{"compound": "tungsten telluride (WTe2)", "system": "two-dimensional structure, uniaxial strain εyy = +0.8%, y in-plane and ⊥ shortest lattice vector", "method": "RPBE", "theoretical smallest direct gap [eV]": 1.192}
{"compound": "Zr2S3Se", "space_group": "Cm, #8", "method": "GFN1-xTB (tight binding)", "remark": "doubtful: it relaxed to a cell whose proportions differ from the given one's by over 8%", "volume [Å³ per atom]": 21.7}
{"compound": "Ag3Cu3Ga2", "space_group": "P-6m2", "method": "rev-vdW-DF2", "density of states within about 0.2 eV of the Fermi level [states/eV per atom]": 0.303}
{"compound": "In3Al2P5", "space_group": "R3m, #160", "method": "DFT-PBE", "electron effective mass [electron masses]": 0.11}
{"compound": "Hf2CN", "space_group": "R-3m, #166", "method": "DFT-PBEsol", "density [g/cm³]": 13.48, "mean distance to the nearest neighbour [Å]": 2.254, "lattice constant a [Å]": 3.222, "lattice constant c [Å]": 31.48, "mean distance from the Hf site to its 6 nearest neighbours [Å]": 2.277}
{"compound": "La2MnAlO6", "space_group": "P4/mmm", "method": "DFT (LDA)", "remark": "doubtful", "density of states within about 0.2 eV of the Fermi level [states/eV per atom]": 0.215, "spin polarisation near the Fermi level [%]": -44.82}
{"compound": "ZrCuSi2", "space_group": "P4/nmm, #129", "system": "(001) biaxial strain, ε = -1%", "method": "LDA (VWN)", "density of states within about 0.2 eV of the Fermi level [states/eV per atom]": 0.403}
{"compound": "NbIr", "space_group": "Pmma, #51", "method": "DFT-PBEsol", "formation energy [eV per atom]": -0.52}
{"compound": "TaW2", "space_group": "Fmmm", "system": "-0.75% biaxial strain in the (001) plane", "method": "DFT-PBE", "lowest optical phonon at the zone centre (negative if imaginary) [cm⁻¹]": 114.0}
{"compound": "gamma-Si3N4", "space_group": "Fd-3m", "system": "+1.2% biaxial strain in the (001) plane", "method": "DFT-PBEsol", "energy relative to the unstrained cell [meV/atom]": 4.132, "mean in-plane stress, positive in tension [GPa]": 6.720}
{"compound": "CoNi2Si6", "space_group": "Immm", "system": "-2% uniaxial strain along [010]", "method": "DFT-PBEsol", "density of states within about 0.2 eV of the Fermi level [states/eV per atom]": 0.149, "energy relative to the unstrained cell [meV/atom]": 2.173, "uniaxial stress, positive in tension [GPa]": -2.993}
{"compound": "TiCoSi", "space_group": "Pnma, #62", "system": "ε_[010] = +1.5%, uniaxial", "method": "DFT (LDA)", "theoretical band gap [eV]": 0.00}
{"compound": "CsH2SbO4", "space_group": "P21", "method": "PBE+D3(BJ)", "remark": "doubtful", "hole mass (harmonic mean over directions) [m_e]": 8.207}
{"compound": "tin(IV) selenide (SnSe2)", "system": "two-dimensional structure, +2.4% in-plane biaxial strain", "method": "HSE06@PBE", "theoretical band gap [eV]": 1.47}
{"compound": "Mo2Re2S5Se3", "space_group": "Cm, #8", "system": "(100) biaxial strain, ε = +1.2%", "method": "PBE+D3(BJ)", "theoretical band gap [eV]": 0.00}
{"compound": "Bi2Sb4Se6Te3", "system": "sheet, +2.4% biaxial strain in its plane", "method": "PBE+D3(BJ)", "electron affinity [eV]": 5.10}
{"compound": "cubic calcium zirconium oxide", "space_group": "Pm-3m, #221", "system": "lattice parameters set to SrZrO3 values", "method": "PW91", "theoretical smallest direct gap [eV]": 3.637}
{"compound": "2H-SiC", "space_group": "P63mc", "system": "+1.5% biaxial strain in the (0001) plane, other dimensions held", "method": "GFN1-xTB (tight binding)", "remark": "without LO-TO splitting", "highest zone-center phonon [cm⁻¹]": 694, "expt.": "unstrained SiC (3C (zinc blende), F-43m): highest zone-centre phonon 797.5 cm⁻¹ (292 K, FTIR reflectance)"}
{"compound": "Al2PAs", "space_group": "P3m1, #156", "system": "lattice parameters set to Ga2PAs values", "method": "DFT-PBEsol", "shear modulus (Hill average) [GPa]": 42.62, "Young's modulus (Hill average) [GPa]": 109.3, "elastic constant C11 [GPa]": 149.2, "elastic constant C12 [GPa]": 55.59, "elastic constant C13 [GPa]": 46.12}
{"compound": "Cu4As2S", "space_group": "P4/mmm, #123", "method": "DFT-PBE", "density [g/cm³]": 6.021, "mean distance to the nearest neighbour [Å]": 2.461, "lattice constant a [Å]": 4.945, "lattice constant c [Å]": 4.919, "mean distance from the Cu site to its first shell of neighbours [Å]": 2.468}
{"compound": "Li2TaNbO6", "space_group": "R-3, #148", "system": "(0001) biaxial strain, ε∥ = +3.6%, ε⊥ = 0", "method": "DFT-PBE", "mean distance to the nearest neighbour [Å]": 2.048, "shortest distance from O to its first shell of neighbours [Å]": 2.016, "longest distance from O to its first shell of neighbours [Å]": 2.173}
{"compound": "GaB5N4P2", "space_group": "Amm2, #38", "system": "at p = 4.5 GPa", "method": "PET-MAD-S 1.6+D3(BJ) (machine-learned potential)", "volume [Å³ per atom]": 10.7}
{"compound": "IrCo2Pt", "space_group": "I-4m2, #119", "system": "(100) biaxial strain, ε = +0.5%", "method": "DFT-PBEsol", "density of states within about 0.2 eV of the Fermi level [states/eV per atom]": 1.505, "mean Fermi velocity [10⁵ m/s]": 2.727, "spin polarisation near the Fermi level [%]": -3.75, "largest spin moment on one atom [μB]": 1.412, "energy relative to the unstrained cell [meV/atom]": 0.698, "mean in-plane stress, positive in tension [GPa]": 1.807}
{"compound": "anatase TiO2", "space_group": "I41/amd", "system": "at 2 GPa", "method": "GW (G0W0 from PBE)", "theoretical band gap [eV]": 3.58, "expt.": "TiO2 (anatase, I41/amd) at ambient pressure: band gap 3.2 eV (bulk)"}